cubic SrF2 (Fm-3m) (+0.5% biaxial strain in the (110) plane) was studied in PBEsol, where its cell volume per atom equals 16 Å3/atom. In the lab, unstrained SrF2 (Fm-3m) shows a volume of 16.26 Å³/atom (diffraction). Within SevenNet-l3i5 (machine-learned potential), WGeSi (#107) (+1.5% biaxial (001) strain at constant perpendicular cell length) is found to have a lowest q = 0 optical phonon frequency ν_opt (minus sign if imaginary) of 142.3 cm^-1.